We ran RPBE on GeSiO4 [No. 65] (under biaxial strain of -2% in the (100) plane) and found that its volume is 8.8 Å^3/atom.

In the lab, SrHg (Pm-3m) shows a volume of 30.16 Å³/atom (diffraction). We ran DFT (PBEsol) on SrHg [No. 221] (remark: doubtful) and found that its volume is 30.5 Å^3/atom.

We ran MACE-MPA-0 (machine-learned potential) on TiVGe2Si2 [C2] and found that its volume is 14.3 Å^3/atom.

We ran PET-OMat-S (machine-learned potential) on SnGe [No. 186] (+1.6% [11-20] uniaxial strain) and found that its volume is 30.3 Å^3/atom.

We ran DFT (PBE) on Mg3Y2As4 [No. 215] and found that its volume is 29.4 Å^3/atom.

In the lab, HfGeO4 (I41/a) at ambient pressure shows a volume of 10.34 Å³/atom (diffraction). When HfGeO4 [No. 115] (at p = 4 GPa) is calculated with PET-OMat-S+D3(BJ) (machine-learned potential), the volume is 10.4 Å^3/atom.

We ran MACE-MPA-0 (machine-learned potential) on Ti2V2Si3Ge [No. 6] (-1.2% [100] uniaxial strain) and found that its volume is 14.1 Å^3/atom.

We ran DFT (PBE) on Ge2SSe [No. 166] and found that its volume is 21.4 Å^3/atom.

When Mo3VS8 [Imm2] (+1.5% uniaxial strain along [001]) is calculated with GFN1-xTB (tight binding) (remark: doubtful: it relaxed to a cell whose proportions differ from the given one's by over 8%), the volume is 17.4 Å^3/atom.

We ran DFT (PBEsol) on Y2CdSe4 [No. 187] (at p = 1.5 GPa) and found that its volume is 31.1 Å^3/atom.

In experiments on unstrained RuAl (Pm-3m), the volume is 13.39 Å³/atom (diffraction). When CsCl-type RuAl (+2.4% [110] uniaxial strain) is calculated with DFT (PBEsol), the volume is 13.5 Å^3/atom.

Experiment gives InSb (F-43m) a volume of 33.85 Å³/atom (diffraction). We ran PET-OMat-S (machine-learned potential) on wurtzite InSb and found that its volume is 36.5 Å^3/atom.

We ran r2SCAN+rVV10 on Ba2SrTi3O9 [No. 164] and found that its volume is 12.4 Å^3/atom.

We ran revPBE on ScAlN2 [No. 166] and found that its volume is 10.1 Å^3/atom.

When GaN (P63mc) is measured, the volume is 11.52 Å³/atom (diffraction). When GaN is calculated with Tersoff (force field), the volume is 11.4 Å^3/atom.

In experiments on HfO2 (Fm-3m), the volume is 11.15 Å³/atom (diffraction). We ran r2SCAN+SOC on cubic HfO2 and found that its volume is 10.6 Å^3/atom.